Calculations on YAlSe₃ (space group R32) with DFT-PBEsol yield a mass density of 4.847 g/cm3, a mean NN distance of 2.626 Å, a lattice parameter along the a axis of 6.791 Å, a cell parameter along the c axis of 18.16 Å and a mean distance between the Se site and its first-shell neighbors of 2.648 Å.
Calculations on tantalum pentoxide (space group Pbam) with DFT-PBE yield a mass density of 5.841 g/cm3, a mean NN distance of 1.873 Å, a lattice parameter along the a axis of 5.781 Å, a unit-cell edge length b of 12.02 Å, a cell parameter along the c axis of 3.616 Å and a shortest Ta–X distance (X any atom) of 1.827 Å. Measurements on Ta2O5 (rhombic) find a density of 8.2 g/cm³.
With DFT-PBE, we obtain for CuCd₂ZnO₄ (space group P3m1) a mass density of 6.026 g/cm3, a mean NN distance of 2.042 Å, a lattice parameter along the a axis of 3.428 Å, a cell parameter along the c axis of 11.31 Å and a mean Cu-site bond distance (CN = 4) of 2.020 Å.
Calculations on ZrBr (space group R-3m) with PBE+D3(BJ) yield a mass density of 5.789 g/cm3, a mean NN distance of 2.762 Å, a lattice parameter along the a axis of 3.488 Å, a cell parameter along the c axis of 27.95 Å and a mean Br-site bond distance (CN = 3) of 2.762 Å. Experiment gives it a = 3.503, c = 28.071 Å (X-ray powder diffraction).
With DFT-PBE, we obtain for AgAu₂ (space group Cmcm) a mass density of 15.55 g/cm3, a mean NN distance of 2.922 Å, a lattice parameter along the a axis of 4.171 Å, a unit-cell edge length b of 12.36 Å, a cell parameter along the c axis of 4.157 Å and a mean Ag-site bond distance (CN = 12) of 2.933 Å.
With DFT-PBEsol, we obtain for Hg2SeTe (space group P-4m2) a mass density of 7.947 g/cm3, a mean NN distance of 2.717 Å, a lattice parameter along the a axis of 4.486 Å, a cell parameter along the c axis of 6.311 Å and a mean Hg-site bond distance (CN = 4) of 2.743 Å.
Calculations on Mn₃SnC (space group Pm-3m) with DFT-PBE yield a mass density of 8.343 g/cm3, a mean NN distance of 2.106 Å, a lattice parameter along the a axis of 3.889 Å and a mean Sn-site bond distance (CN = 12) of 2.750 Å. In experiments on Mn3SnC (Pm-3m), a = 3.997 Å (cubic antiperovskite, 300 K, powder XRD).
With DFT-PBEsol, we obtain for Y2NiSiS6 (space group P4/mmm) a mass density of 4.235 g/cm3, a mean NN distance of 2.386 Å, a lattice parameter along the a axis of 4.457 Å, a cell parameter along the c axis of 9.019 Å and a mean Y-site bond distance (CN = 12) of 3.171 Å.
With DFT-PBE, we obtain for LuAP (space group R3c) a mass density of 8.049 g/cm3, a mean NN distance of 1.949 Å, a lattice parameter along the a axis of 5.235 Å, a cell parameter along the c axis of 13.04 Å and a mean Lu-site bond distance (CN = 6) of 2.262 Å. Experiment gives LuAlO3 (perovskite, Pnma) a density of 8.34 g/cm³ (single crystal).
Calculations on ordered Hf₀.₂₅Zr₀.₇₅O₂ (space group Pmmm) with DFT-PBE yield a mass density of 6.182 g/cm3, a mean NN distance of 2.108 Å, a lattice parameter along the a axis of 3.256 Å, a unit-cell edge length b of 6.914 Å, a cell parameter along the c axis of 6.922 Å and a mean Zr-site bond distance (CN = 6) of 2.115 Å.
With DFT-PBE, we obtain for Ta₃Al₃C₅ (space group P6₃/mmc) a mass density of 9.180 g/cm3, a mean NN distance of 2.091 Å, a lattice parameter along the a axis of 3.262 Å, a cell parameter along the c axis of 26.84 Å and a mean Ta-site bond distance (CN = 6) of 2.302 Å.
With DFT (LDA), we obtain for CdZnPF (space group P-6m2) a mass density of 5.342 g/cm3, a mean NN distance of 2.330 Å, a lattice parameter along the a axis of 4.035 Å, a cell parameter along the c axis of 5.020 Å and a mean Zn-site bond distance (CN = 5) of 2.402 Å.
With DFT-PBEsol, we obtain for TlBi (space group P4/mmm) a mass density of 11.52 g/cm3, a mean NN distance of 3.402 Å, a lattice parameter along the a axis of 3.402 Å, a cell parameter along the c axis of 5.146 Å and a mean Tl-site bond distance (CN = 12) of 3.483 Å.
With DFT-PBEsol, we obtain for HfTa₂Nb₂C₅ (space group P-1) (P-1 ordering) a mass density of 11.66 g/cm3, a mean NN distance of 2.217 Å, a lattice parameter along the a axis of 5.479 Å, a unit-cell edge length b of 5.481 Å and a cell parameter along the c axis of 8.368 Å.
With DFT-r2SCAN, we obtain for TaWRe (space group Amm2) a mass density of 18.90 g/cm3, a mean NN distance of 2.740 Å, a lattice parameter along the a axis of 3.179 Å, a unit-cell edge length b of 4.492 Å, a cell parameter along the c axis of 13.56 Å and a mean Re-site bond distance (CN = 8) of 2.750 Å.
Calculations on Ta3Co8Al (space group R3m) with DFT-PBE yield a mass density of 11.56 g/cm3, a mean NN distance of 2.477 Å, a lattice parameter along the a axis of 4.728 Å, a cell parameter along the c axis of 23.18 Å and a mean Ta-site bond distance (CN = 16) of 2.807 Å.
With DFT-PBEsol, we obtain for MgCd₅S₆ (space group P3m1) a mass density of 4.408 g/cm3, a mean NN distance of 2.505 Å, a lattice parameter along the a axis of 4.113 Å, a cell parameter along the c axis of 20.02 Å and a mean Cd-site bond distance (CN = 4) of 2.523 Å.
Calculations on AlScHf₂O₇ (space group C2) with DFT-PBEsol yield a mass density of 6.638 g/cm3, a mean NN distance of 1.893 Å, a lattice parameter along the a axis of 7.051 Å, a unit-cell edge length b of 7.447 Å, a cell parameter along the c axis of 5.281 Å and a lattice angle β of the conventional cell of 102.6 deg.
With DFT-r2SCAN, we obtain for Cs₃CdBr₅ (space group I4/mcm) a mass density of 4.071 g/cm3, a mean NN distance of 3.085 Å, a lattice parameter along the a axis of 9.635 Å, a cell parameter along the c axis of 16.01 Å and a mean Cd-site bond distance (CN = 4) of 2.603 Å. In the lab, it shows a = 9.563, c = 15.862 Å (diffraction).
With PBE+D3(BJ), we obtain for NbSnS₃Se (space group P3m1) a mass density of 5.107 g/cm3, a mean NN distance of 2.543 Å, a lattice parameter along the a axis of 3.533 Å, a cell parameter along the c axis of 11.63 Å and a mean Nb-site bond distance (CN = 6) of 2.560 Å.
Calculations on Al₄Te₂SeS (space group P3m1) with PBE+D3(BJ) yield a mass density of 3.700 g/cm3, a mean NN distance of 2.519 Å, a lattice parameter along the a axis of 3.857 Å, a cell parameter along the c axis of 16.52 Å and a mean Al-site bond distance (CN = 4) of 2.541 Å.
With DFT-PBEsol, we obtain for β-LiAl (space group Fd-3m) (+1.5% biaxial strain in the (001) plane) a mass density of 1.761 g/cm3, a mean NN distance of 2.750 Å, a shortest Li–X distance (X in the first shell) of 2.750 Å, a longest Li bond length in the first coordination shell of 2.750 Å and an out-of-plane strain ε_⊥ for the (001) orientation of -1.627 %. In experiments on unstrained LiAl (δ, cubic, Fd-3m), the density is 1.725 g/cm³.
With DFT-PBE, we obtain for Y3Ti2AlO9 (space group P-3m1) a mass density of 5.223 g/cm3, a mean NN distance of 2.025 Å, a lattice parameter along the a axis of 5.384 Å, a cell parameter along the c axis of 6.755 Å and a mean Y-site bond distance (CN = 12) of 2.716 Å.
Calculations on RuSi₂ (space group Fm-3m) with DFT-PBE yield a mass density of 5.670 g/cm3, a mean NN distance of 2.464 Å, a lattice parameter along the a axis of 5.690 Å and a mean Ru-site bond distance (CN = 8) of 2.464 Å.
Calculations on ScGaAl₂N₄ (space group Pm) with DFT-PBE yield a mass density of 3.925 g/cm3, a mean NN distance of 1.933 Å, a lattice parameter along the a axis of 5.199 Å, a unit-cell edge length b of 3.245 Å, a cell parameter along the c axis of 5.635 Å and a lattice angle β of the conventional cell of 90.16 deg.
With DFT-PBE, we obtain for Hf2TiN3 (space group P2/m) a mass density of 11.17 g/cm3, a mean NN distance of 2.207 Å, a lattice parameter along the a axis of 5.469 Å, a unit-cell edge length b of 3.153 Å, a cell parameter along the c axis of 7.708 Å and a lattice angle β of the conventional cell of 90.01 deg.
Calculations on HfSO₅ (space group Pnma) with DFT-PBE yield a mass density of 4.253 g/cm3, a mean NN distance of 1.609 Å, a lattice parameter along the a axis of 11.68 Å, a unit-cell edge length b of 5.570 Å, a cell parameter along the c axis of 6.973 Å and a mean Hf-site bond distance (CN = 6) of 2.096 Å.
Calculations on BN (space group F-43m) (+1.2% uniaxial strain along [110]) with DFT-PBE yield a mass density of 3.429 g/cm3, a mean NN distance of 1.569 Å, a shortest B–X distance (X in the first shell) of 1.569 Å, a longest B bond length in the first coordination shell of 1.581 Å and a mean strain normal to the load axis of -0.127 %. Experiment gives unstrained BN (cubic (borazon), F-43m) a density of 3.45 g/cm³ (single crystal).
Calculations on BaEuAl₈ (space group Cmmm) with DFT-PBE yield a mass density of 3.733 g/cm3, a mean NN distance of 2.804 Å, a lattice parameter along the a axis of 6.305 Å, a unit-cell edge length b of 11.26 Å, a cell parameter along the c axis of 6.327 Å and a mean Ba-site bond distance (CN = 16) of 3.512 Å.
With DFT-r2SCAN, we obtain for Y₂ScAlO₆ (space group P4/mmm) a mass density of 5.060 g/cm3, a mean NN distance of 2.031 Å, a lattice parameter along the a axis of 3.864 Å, a cell parameter along the c axis of 7.601 Å and a mean Y-site bond distance (CN = 12) of 2.718 Å.
With DFT-PBEsol, we obtain for Cs₂HgInBr₆ (space group P4/mmm) a mass density of 5.053 g/cm3, a mean NN distance of 2.968 Å, a lattice parameter along the a axis of 5.555 Å, a cell parameter along the c axis of 11.29 Å and a mean Hg-site bond distance (CN = 6) of 2.835 Å.
Calculations on WTiSi (space group Cmcm) with DFT (LDA) yield a mass density of 9.887 g/cm3, a mean NN distance of 2.572 Å, a lattice parameter along the a axis of 4.397 Å, a unit-cell edge length b of 8.623 Å, a cell parameter along the c axis of 4.603 Å and a mean Ti-site bond distance (CN = 10) of 2.710 Å.